Calculated properties

compound & symmetry & case & theory & calculated Eg [eV] & measured \\
\hline
C4H9N7 & P21/m, no. 11 & - & HSE06+D3(BJ) & 6.63 & - \\
TiPt2S3Se3 & P3m1, no. 156 & in the HfPt2S3Se3 lattice & vdW-DF-C09 & 0.00 & - \\
Nb3VO8F4 & Pmm2, no. 25 & - & WC & 1.78 & - \\
WS3 (tungsten sulfide) & Pm-3m, no. 221 & -0.5% uniaxial deformation along [111] & GFN1-xTB (tight binding) & 0.00 & - \\
C2HgN2 & I-42d & at 4 GPa & r²SCAN+D3(BJ) & 4.61 & - \\
Sn4HfS4Se6 & P3m1 & on the lattice of Sn4GeS4Se6 & TASK & 1.39 & - \\
β-Ge3N4 & - & under biaxial strain of +1% in the (11-20) plane & DFT (r2SCAN) & 2.49 & - \\
Hf2GaSi2 (hafnium gallium silicide) & Immm, no. 71 & - & DFT (PBEsol) & 0.00 & - \\
intermetallic TaNi5 & P4/mmm, no. 123 & - & DFT (PBEsol) & 0.00 & - \\
intermetallic La8Cu2Ag & C2/m, no. 12 & - & hybrid DFT (HSE06) & 0.00 & - \\
intermetallic YRh2Al2 & I4/mmm, no. 139 & - & DFT (r2SCAN) & 0.00 & - \\
Al5N3PAs & R3m & at 15 GPa & mBEEF & 0.00 & - \\
zinc blende MgTe & - & P = 3 GPa & WC & 2.60 & MgTe (F-43m) at ambient pressure: band gap 3.67 eV (2 K) \\
Ti2NbVO8 & P2/m & +0.5% biaxial strain in the (001) plane & hybrid DFT (HSE06) & 1.78 & - \\
intermetallic TaAg8 & I4/mmm, no. 139 & - & hybrid DFT (HSE06) & 0.00 & - \\
alpha-CO & - & - & HSE06+D3 & 8.05 & - \\